Computed values

Formula  Space group  System  observed  Theory  Remark  Result
gallium aluminum nitride GaAl3N4  Pm  -  Al0.75Ga0.25N (alloy, wurtzite, P63mc): band gap = 5.25 eV (film, 300 K, deep-UV photoluminescence)  HSE06@PBE  -  calculated smallest valence-to-conduction band gap at the same k-point 4.710 eV
lead silicide PbSi4  I-4m2  -  -  MACE-MPA-0 (machine-learned potential)  -  modulus of rigidity (Hill average) 25.86 GPa; aggregate Young's modulus Y (VRH) 68.24 GPa; c11 101.7 GPa; c12 33.80 GPa; c13 51.04 GPa; c33 92.34 GPa
WVF6Cl2  Fm-3m  -  -  PET-OMat-S (machine-learned potential)  without LO-TO splitting  maximum zone-center phonon frequency (no LO-TO splitting) 722 cm-1
tantalum molybdenum selenide TaMoSe4  -  2D sheet  -  DFT (PBEsol)  -  average DOS within approximately ±0.2 eV of the Fermi level 0.580 states/eV per atom
Ga3PAs2  Cm  Cm site ordering, fraction of unlike pairs = 50%  -  DFT (PBEsol)  -  crystal density 4.958 g/cc; mean nearest-neighbour distance 2.396 Å; unit cell dimension a 20.52 Å; cell length b 3.950 Å; lattice constant c 6.839 Å; lattice angle β of the conventional cell 109.5 deg
Zr2VRe3 intermetallic  P63/mmc  -  -  DFT (PBE)  -  net spin moment 0.0 Bohr magnetons per atom
manganese nitride Mn4N  P-43m  -  -  DFT-LDA  without LO-TO splitting  maximum zone-center phonon frequency (no LO-TO splitting) 586 cm-1
Ga4TeSe2S  P3m1  -  -  SevenNet-l3i5+D3(BJ) (machine-learned potential)  -  modulus of rigidity (Hill average) 10.92 GPa; aggregate Young's modulus Y (VRH) 29.06 GPa; c11 62.41 GPa; c12 27.39 GPa; c13 13.88 GPa; c33 37.11 GPa
MnFePtNi5 intermetallic  Immm  -  -  SevenNet-0 (machine-learned potential)  -  K_0 168 GPa
cubic WO3  -  -  -  DFT (PBEsol)  without LO-TO splitting  maximum zone-center phonon frequency (no LO-TO splitting) 582 cm-1
K2Na2H4SeS3  Cm  +4.5% [100]/[010] shear strain  -  DFT (PBE)  -  calculated smallest valence-to-conduction band gap at the same k-point 2.757 eV
BiSbTe3  -  sheet, +0.8% biaxial strain in its plane  -  WC  -  calculated energy band gap 0.7 eV